First-principles data

## monoclinic HfSnS3Se [Cm, monoclinic]
vdW-DF-cx results
remark: doubtful: it includes the strain energy of another functional's geometry
formation energy: -1.0 eV/atom

## monoclinic CdZnSb3I [Cc, monoclinic], (0 1 0) surface plane, thickness t = 5.0 Å
DFT-LDA results
electron affinity: 3.7 eV

## orthorhombic Cd3S2Se [Imm2, orthorhombic], (1 0 0) surface plane, thickness t = 8.4 Å
GGA-PBEsol results
surface energy: 0.4 J/m2

## rhombohedral BiSbSeTe2 [R3m, rhombohedral], free-standing 2D crystal, 1-layer slab
r2SCAN meta-GGA results
mean electron effective mass: 0.11 m_e

## tetragonal titanium zirconium oxide TiZrO4 [P4/nbm, tetragonal]
mBJ results
remark: doubtful
hole mass (harmonic mean over directions): 3.024 m_e

## orthorhombic hafnium titanium oxide HfTi3O8 [Immm, orthorhombic], Nb replacing Ti (site 2 of 2), x_Nb = 16.7%
GGA-PBE results
remark: doubtful
net spin moment of the cell: 0.328 μB
largest spin moment on one atom: 0.110 μB

## B1 aluminum nitride
PET-OMAD-S (machine-learned potential) results
volume: 8 Å³/atom
experiment: AlN (P63mc): volume = 10.43 Å³/atom (diffraction)

## monoclinic ZrSiN2O [Cc, monoclinic], (0 1 0) surface plane, thickness t = 8.6 Å
GGA-PBE results
surface energy: 1.4 J/m2

## orthorhombic indium gallium antimonide In2Ga3Sb5 [Imm2, orthorhombic], (1 0 0) surface plane, thickness t = 4.4 Å
r2SCAN meta-GGA results
ionization energy: 5.0 eV

## cubic NiAsSe [P213, cubic], (0 0 1) surface plane, thickness t = 11.8 Å
GGA-PBE results
surface energy: 0.5 J/m2

## B8 magnesium telluride
revPBE+D3(BJ) results
theoretical widest gap near the Fermi level: 0.633 eV
theoretical gap between filled and empty levels: 0.633 eV
experiment: MgTe (F-43m): band gap = 3.5 eV (quoted in the Experimental column of Table 1)

## GeSi3 [R3m], (11-20) surface, 15.5 Å film, hydrogen-capped
r2SCAN meta-GGA results
theoretical band gap: 1.0 eV

## trigonal NbNBr [P3m1, trigonal]
PBE+D3(BJ) results
density of states within about 0.2 eV of the Fermi level: 1.087 states/eV per atom
mean Fermi velocity: 2.125 10⁵ m/s

## corundum-type In2O3 [R-3c], (0001) surface, 4.9 Å film
HSE06@PBE results
theoretical band gap: 2.5 eV
experiment: bulk In2O3 (corundum type, R-3c): band gap = 3.0 eV (approximate)

## CuPt-ordered GaAlAs2 [R3m, rhombohedral], (11-20) surface plane, thickness t = 16.1 Å
HSE06@PBE results
ionization energy: 5.5 eV

## 211 MAX phase Zr2AlC, (11-20) surface plane, thickness t = 8.2 Å
GGA-PBEsol results
work function: 3.0 eV